SevenNet-l3i5 (machine-learned potential) predicts that monoclinic Ba<sub>2</sub>Bi<sub>2</sub>O<sub>5</sub> (P2<sub>1</sub>/c) (at p = 3 GPa) has an average volume per atom of 18.5 A^3/atom.
Stillinger-Weber (force field) predicts that trigonal Cd<sub>5</sub>Hg<sub>3</sub>S<sub>8</sub> (P3m1) (ordered P3m1 structure with 25% unlike-atom pairs) has an average volume per atom of 25.0 A^3/atom.
PET-OMat-S+D3(BJ) (machine-learned potential) predicts that triclinic C<sub>7</sub>H<sub>5</sub>NO<sub>5</sub> (P-1) (biaxially strained by +0.75% in the (001) plane) has an average volume per atom of 9.9 A^3/atom. In experiments on unstrained C7H5NO5 (P-1), the volume is 9.91 Å³/atom (120 K, diffraction).
OFR2 predicts that tetragonal ScMnFe<sub>2</sub>C (P4/mmm) has an average volume per atom of 11.4 A^3/atom.
r2SCAN gives orthorhombic TiNbAl<sub>6</sub> (Cmme) (at p = 8 GPa) an average volume per atom of 14.8 A^3/atom.
PET-MAD-S 1.6 (machine-learned potential) predicts that Ti12HfIn3 (Imm2) (at 1.5 GPa) has an average volume per atom of 18.0 A^3/atom.
PET-OMat-S (machine-learned potential) gives orthorhombic Gd<sub>4</sub>SnPTe<sub>2</sub> (Imma) (ordered C2/m structure with 46% unlike-atom pairs) an average volume per atom of 29.1 A^3/atom.
Stillinger-Weber (force field) gives orthorhombic Zn<sub>3</sub>SeTe<sub>2</sub> (C222) (biaxially strained by -1.5% in the (001) plane) (remark: doubtful: it relaxed to a cell whose proportions differ from the given one's by over 8%) an average volume per atom of 24.6 A^3/atom.
rev-vdW-DF2 predicts that trigonal Pt<sub>3</sub>TeS<sub>3</sub>Se<sub>2</sub> (P3m1) (biaxially strained by -2% in the (0001) plane) has an average volume per atom of 19.8 A^3/atom.
rVV10 gives tetragonal MnPt<sub>5</sub>Zn<sub>4</sub> (P4/mmm) an average volume per atom of 15.0 A^3/atom.
HSE06 predicts that orthorhombic Au<sub>9</sub>CuAg<sub>2</sub> (Cmmm) (at p = 8 GPa) has an average volume per atom of 16.3 A^3/atom.
HSE06 gives monoclinic Cu<sub>2</sub>B<sub>2</sub>SSe<sub>3</sub> (Pc) an average volume per atom of 16.2 A^3/atom.
rigid-ion Morse (force field) gives tetragonal Ba<sub>4</sub>Zr<sub>3</sub>O<sub>10</sub> (I4/mmm) (at p = 12 GPa) an average volume per atom of 14.7 A^3/atom.
MACE-MPA-0 (machine-learned potential) gives Cs₂ThI₆ (Fm3̄m) an average volume per atom of 51.5 A^3/atom.
r2SCAN predicts that tetragonal Ir<sub>4</sub>CoAl<sub>5</sub> (P4/mmm) (biaxially strained by +1.2% in the (001) plane) has an average volume per atom of 13.2 A^3/atom.
HSE06+D3 gives monoclinic C<sub>8</sub>H<sub>8</sub>N<sub>4</sub>O<sub>2</sub> (P2<sub>1</sub>/c) (at p = 0.5 GPa) an average volume per atom of 8.6 A^3/atom. In experiments on C8H8N4O2 (P21/c) at ambient pressure, the volume is 8.95 Å³/atom (100 K, diffraction).
SevenNet-0 (machine-learned potential) predicts that monoclinic CoPd<sub>2</sub>Ni<sub>6</sub> (C2/m) has an average volume per atom of 11.9 A^3/atom.
MACE-MPA-0 (machine-learned potential) predicts that tetragonal YFe<sub>2</sub>GeP (I4mm) (+1.2% axial strain in the [110] direction) has an average volume per atom of 14.8 A^3/atom.
LDA gives trigonal HgSbAs (P3m1) an average volume per atom of 23.9 A^3/atom.
MEAM (force field) predicts that L12 VPd<sub>3</sub> (biaxially strained by -0.5% in the (001) plane) has an average volume per atom of 14.4 A^3/atom. Experiment gives unstrained VPd3 (I4/mmm) a volume of 14.34 Å³/atom (diffraction).
r2SCAN predicts that rhombohedral IrPt (R-3m) has an average volume per atom of 14.8 A^3/atom.
r²SCAN+D3(BJ) gives monoclinic C<sub>5</sub>FeO<sub>5</sub> (C2/c) (biaxially strained by +2.4% in the (100) plane) an average volume per atom of 15.6 A^3/atom. Experiment gives unstrained C5FeO5 (C2/c) a volume of 16.01 Å³/atom (diffraction).
rSCAN predicts that hexagonal ruthenium monoboride (RuB) (P-6m2) (at p = 3 GPa) has an average volume per atom of 10.0 A^3/atom.
PET-OMat-S (machine-learned potential) gives Nb2FeIr3 (Cmmm) an average volume per atom of 15.0 A^3/atom.
PET-OMat-S (machine-learned potential) predicts that Sc4CdCu2Zn (R-3m) has an average volume per atom of 18.9 A^3/atom.
HSE06 predicts that trigonal NaAlS<sub>2</sub> (P-3m1) has an average volume per atom of 17.9 A^3/atom.
HSE06+D3 gives triclinic C<sub>6</sub>H<sub>6</sub>In<sub>2</sub>I<sub>2</sub>Se<sub>4</sub> (P-1) (at p = 1 GPa) an average volume per atom of 18.5 A^3/atom.
PBEsol predicts that tetragonal FeCo<sub>4</sub>In<sub>5</sub> (P4/mmm) has an average volume per atom of 14.7 A^3/atom.
PET-MAD-S 1.6 (machine-learned potential) gives Al8As3Sb5 (R3m) (at 2 GPa) an average volume per atom of 26.1 A^3/atom.
PBEsol predicts that rhombohedral Ga<sub>7</sub>Sb<sub>3</sub>As<sub>4</sub> (R3m) has an average volume per atom of 25.2 A^3/atom.
PET-OMat-S+D3(BJ) (machine-learned potential) gives monoclinic CuAgSbO<sub>3</sub> (Pc) an average volume per atom of 13.3 A^3/atom.
r2SCAN gives tetragonal Pb<sub>4</sub>HgTe<sub>5</sub> (I4/mmm) an average volume per atom of 33.7 A^3/atom.